{"compound": "Zr2SnSiO8", "space_group": "I-4m2", "system": "(100) surface, 3.4 Å film", "method": "HSE06@PBE", "calculated band gap [eV]": 4.08}
{"compound": "B1 sodium fluoride", "system": "(001) face, 11.7 Å film", "method": "HSE06@PBE", "calculated band gap [eV]": 7.68, "lab value": "bulk NaF (Fm-3m): band gap 11.5 eV"}
{"compound": "graphite (carbon)", "space_group": "P6₃/mmc", "system": "isolated sheet, 1 layer", "method": "rev-vdW-DF2", "calculated band gap [eV]": 0.00, "lab value": "C (P63/mmc): band gap 0.0 eV (film, 1 layer, electrical transport in field-effect transistors)"}
{"compound": "wurtzite aluminum phosphide", "space_group": "P6₃mc", "system": "(112̄0) face, 5.8 Å film", "method": "PBEsol+D3(BJ)", "calculated band gap [eV]": 1.22, "lab value": "bulk AlP (F-43m): band gap 2.45 eV (300 K, indirect)"}
{"compound": "Li2CuMo2O8", "space_group": "P-1", "method": "PBE0", "calculated band gap [eV]": 3.98, "lab value": "Li2CuMo2O8 (phase not stated): band gap 1.54 eV (powder, n-type)"}
{"compound": "lithium zirconium nitride", "space_group": "P3̄m1", "system": "(101̄1) face, 7.5 Å film", "method": "PBE", "calculated band gap [eV]": 1.03}
{"compound": "GaCaGeH", "space_group": "P3m1", "system": "(112̄0) face, 10.4 Å film", "method": "PBE0@PBE", "calculated band gap [eV]": 1.53}
{"compound": "Te₅Se₃", "space_group": "Pm3̄m", "method": "LDA", "calculated band gap [eV]": 0.00}
{"compound": "Zn2SSe", "space_group": "R3m", "system": "(11-20) surface, 5.9 Å film", "method": "HSE06", "calculated band gap [eV]": 3.21}
{"compound": "ordered GeS₀.₂Te₀.₈", "space_group": "Cm", "system": "(010) face, 4.1 Å film", "method": "HSE06@PBE", "calculated band gap [eV]": 0.91}
{"compound": "Mo₂WNbS₈", "space_group": "Pm", "system": "isolated sheet, 1 layer", "method": "r2SCAN", "calculated band gap [eV]": 0.00}
{"compound": "MgLiH₃", "space_group": "R3c", "system": "(112̄0) face, 7.4 Å film", "method": "HSE06", "calculated band gap [eV]": 3.96}
{"compound": "AlScLa₂O₆", "space_group": "R3̄", "method": "r2SCAN", "calculated band gap [eV]": 5.21}
{"compound": "ThRh2Si2", "space_group": "I4/mmm", "system": "(100) surface, 6.1 Å film", "method": "PBEsol", "calculated band gap [eV]": 0.00}
{"compound": "TiGeSi", "space_group": "Fdd2", "system": "(010) surface, 6.5 Å film", "method": "rev-vdW-DF2", "calculated band gap [eV]": 0.00}
{"compound": "AlCoLi₂O₄", "space_group": "C2/m", "method": "PBEsol0", "calculated band gap [eV]": 5.19}
{"compound": "Mg₂SrN₂", "space_group": "P3̄m1", "method": "PBE", "calculated band gap [eV]": 1.70}
{"compound": "In₄SbAsP₂", "space_group": "P4̄2m", "method": "PBE+D3(BJ)", "calculated band gap [eV]": 0.00}
{"compound": "ordered Sn₀.₅Ge₀.₅O₂", "space_group": "P2₁/c", "system": "(010) face, 9.9 Å film", "method": "PBE0@PBE", "calculated band gap [eV]": 3.16}
{"compound": "monoclinic AlGaO3", "space_group": "C2/m", "method": "HSEsol", "calculated band gap [eV]": 5.16, "lab value": "AlGaO3 (alloy, R-3c): band gap 6.45 eV (film, XPS energy-loss onset)"}
{"compound": "TaTe4", "space_group": "P4/mcc", "method": "RPBE", "calculated band gap [eV]": 0.00, "lab value": "band gap 0 eV (metallic, no gap)"}
{"compound": "sodium oxide", "space_group": "Fm3̄m", "method": "PBEsol", "calculated band gap [eV]": 1.94}
{"compound": "aluminum monoxycarbide", "space_group": "P6̄m2", "system": "(112̄0) face, 8.6 Å film", "method": "PBE", "calculated band gap [eV]": 2.38}
{"compound": "orthorhombic tridymite (silica)", "space_group": "C222₁", "system": "(110) face, 4.4 Å film", "method": "PBEsol", "calculated band gap [eV]": 5.57, "lab value": "bulk SiO2 (phase not stated): band gap 9.0 eV (300 K)"}